With MS2, we obtain for a neutral scandium antisite on the aluminum site (ScAl) in AlN2Sc in P4/mmm, no. 123 (32 atoms per supercell, pure elements as reference) (remark: doubtful: it includes the strain energy of another functional's geometry) a defect formation energy of -2.08 eV.

With PBEsol, we obtain for V substituting for Zr in Zr2Ir in I4/mcm (1 in 16) an electronic DOS in a window of about ±0.4 eV centered on the Fermi energy of 1.158 states/eV per atom.

Calculations on an isolated sheet of Hf2S3Se in Cm, no. 8 (3-layer slab) with r2SCAN+D3(BJ) yield a cleaving energy of 0.34 J/m2.

Calculations on a neutral Ir vacancy in B2 LuIr in Pm-3m (32-atom cell) with LDA (remark: doubtful: the average over energy may be far from the value at the Fermi level itself, and can even change the other way) yield an electronic DOS in a window of about ±0.4 eV centered on the Fermi energy of 0.443 states/eV per atom.

With PET-OMAD-S+D3(BJ) (machine-learned potential), we obtain for the (11-20) surface of In2CTe in R3m (8.0 Å film) a γ_surf of 0.79 J/m2.

With PBEsol, we obtain for Al2AsIn6Sb7 in Cm, no. 8 an average distance from In to its 4 nearest neighbors of 2.795 Å and an average distance from Al to its 4 nearest neighbors of 2.660 Å.

Calculations on a neutral Se-on-Ge antisite (site 1 of 2) in a sheet of GeAsSe (24-atom cell) with rSCAN yield a theoretical maximum bandgap in the neighbourhood of the Fermi energy of 0.978 eV and a theoretical energy of the lowest unoccupied state relative to the highest occupied state of 0.978 eV.

With LDA, we obtain for the (11-20) As5Ga4In surface in R3m, no. 160 (film thickness 6.1 Å) (remark: doubtful: it includes the strain energy of another functional's geometry) a γ_surf of 0.77 J/m2.

With SevenNet-l3i5 (machine-learned potential), we obtain for the (010) HfO4Ti surface in Pc, no. 7 (film thickness 5.3 Å) (remark: doubtful) a γ_surf of 0.58 J/m2.

Calculations on the (11-20) Al2InN3 surface in P3m1, no. 156 (film thickness 8.1 Å) with HSE06@PBE yield a theoretical VBM–CBM gap of 2.13 eV.

With r2SCAN, we obtain for a neutral missing germanium atom (VGe) in Ge4Si3Sn in P-43m, no. 215 (supercell of 32 atoms) a theoretical energy of the lowest unoccupied state relative to the highest occupied state of 0.000 eV.

Calculations on the (11-20) Ag3Pd surface in P-6m2, no. 187 (film thickness 8.4 Å) with PBEsol yield a γ_surf of 1.35 J/m2.

With LDA, we obtain for the (100) NbTi surface in Cmmm, no. 65 (film thickness 6.4 Å) an electron work function of 3.14 eV.

With PET-OMAD-S (machine-learned potential), we obtain for C3N5Zr8 in Cmm2, no. 35 a bulk modulus of 232 GPa.

Calculations on La4Mg3Zn in Im-3m, no. 229 with PET-MAD-S 1.6 (machine-learned potential) yield a formation enthalpy of -0.15 eV/atom.

With MACE-MPA-0 (machine-learned potential), we obtain for an isolated sheet of AlGa7S4Se2Te2 an alloy formation energy referenced to the corresponding Al4TeSeS2 and Ga4TeSeS2 sheets of 0.421 meV atom⁻¹.

Calculations on alpha-PtO2 in P-3m1 with PBE0@PBE yield a theoretical minimum direct band gap of 4.178 eV.

With PBE, we obtain for the (11-20) Al3GaP2Sb2 surface in R3m, no. 160 (film thickness 10.4 Å) an E_vac − E_CBM of 4.33 eV.

Calculations on substitutional bismuth on the molybdenum site (BiMo) (next to 1 S and 5 Te) in MoSTe in Cm, no. 8 (x_Bi = 12.5%) with r2SCAN+D3(BJ) yield a lattice parameter a of 28.08 Å, a lattice constant b of 3.342 Å, a cell parameter along the c axis of 5.906 Å, an average bond length at the dopant site (6 nearest neighbors) of 2.920 Å and a relative change in mean atomic volume of 4.051 %.

With SevenNet-0 (machine-learned potential), we obtain for Pb3SnSeTe3 in P4/mmm a stiffness matrix element C44 of 11.81 GPa, a Poisson's ratio νH in the Hill approximation of 0.276, a polycrystalline longitudinal elastic wave velocity vl of 3.018 km/s, a polycrystalline transverse sound velocity of 1.678 km/s and an elastic-constant Debye temperature TD of 172.5 K.

Calculations on substitutional gallium on the aluminum site (GaAl) (next to 4 Cu and 4 Ir) in Al3CoCuIr in P4mm, no. 99 (site fraction 1/12) with r2SCAN yield a substitution energy of 0.87 eV.

With PBE, we obtain for the (0001) Pt2Si3 surface in P63/mmc, no. 194 (film thickness 6.0 Å) a mean nearest-neighbour (NN) spacing of 2.423 Å, a slab thickness between the outermost nuclei of 4.035 Å and a shortest interatomic distance of 2.365 Å.

Calculations on substitutional antimony on the germanium site (SbGe) (site 1 of 2) in Ge2N8Si2SnZr in Pm, no. 6 (site fraction 1/6) with AM05 (remark: doubtful: it includes the strain energy of another functional's geometry) yield a substitution energy of 2.66 eV.

Calculations on eta-AuSn4 in Ccce, no. 68 with PBE yield a lattice parameter a of 6.683 Å, a lattice constant b of 11.99 Å, a cell parameter along the c axis of 6.564 Å, a D_calc of 8.487 g/cc, a mean nearest-neighbour (NN) spacing of 2.909 Å and a shortest interatomic distance of 2.909 Å. As measured, it has a = 6.547, b = 11.757, c = 6.496 Å (X-ray diffraction, on the paper's own axes). As measured, AuSn4 (η, PtSn4 type, Aea2) has a density of 9.2 g/cm³.